Computed values

At the DFT (r2SCAN) level, MgPt5 intermetallic (space group Cmmm, #65) (+0.75% axial strain in the [100] direction) (remark: without LO-TO splitting) shows a highest optical phonon frequency at Γ of 288 cm⁻¹. At the hybrid DFT (HSE06) level, AgSn2 (space group I4/mcm) (remark: without LO-TO splitting) shows a highest optical phonon frequency at Γ of 146 cm⁻¹. According to PET-OMAD-S (machine-learned potential), BaBi (space group P-6m2) (remark: without LO-TO splitting) has a highest optical phonon frequency at Γ of 97 cm⁻¹. At the PET-OMAD-S (machine-learned potential) level, Mg3ZnSe4 (space group P-43m) (remark: without LO-TO splitting) shows a highest optical phonon frequency at Γ of 297 cm⁻¹. At the DFT-PBEsol level, the cesium magnesium gold selenide CsMgAuSe2 (space group Cmme, #67) (remark: without LO-TO splitting) shows a highest optical phonon frequency at Γ of 327 cm⁻¹. At the hybrid DFT (HSE06) level, Ti6O (space group P-31m) (+3.6% uniaxial strain along [0001]) (remark: without LO-TO splitting) shows a highest optical phonon frequency at Γ of 484 cm⁻¹. At the DFT (r2SCAN) level, the potassium mercury indium selenide KHg2InSe4 (space group I222, #23) (+4.5% [100]/[010] shear strain) (remark: without LO-TO splitting) shows a highest optical phonon frequency at Γ of 245 cm⁻¹. At the hybrid DFT (HSE06) level, ThNF (space group R-3m, #166) (biaxial ε∥ = +0.75%, (0001) plane) (remark: without LO-TO splitting) shows a highest optical phonon frequency at Γ of 581 cm⁻¹. According to HSE06+D3, ZrHf2SSe5 (space group Cm, #8) (biaxial ε∥ = +1%, (001) plane) (remark: without LO-TO splitting) has a highest optical phonon frequency at Γ of 293 cm⁻¹. According to PET-OMAD-S (machine-learned potential), In2SbBi (space group P-4m2, #115) (remark: without LO-TO splitting) has a highest optical phonon frequency at Γ of 167 cm⁻¹. According to rigid-ion Morse (force field), ilmenite-type TiNiO3 (-0.5% axial strain in the [0001] direction) (remark: not the ground state; without LO-TO splitting) has a highest optical phonon frequency at Γ of 806 cm⁻¹. Experiment gives unstrained TiNiO3 (R-3) a highest zone-centre phonon of 705 cm⁻¹ (powder, Raman spectroscopy). At the DFT (r2SCAN) level, CuAgGa2Br8 (space group C2) (at 1.5 GPa) (remark: without LO-TO splitting) shows a highest optical phonon frequency at Γ of 280 cm⁻¹.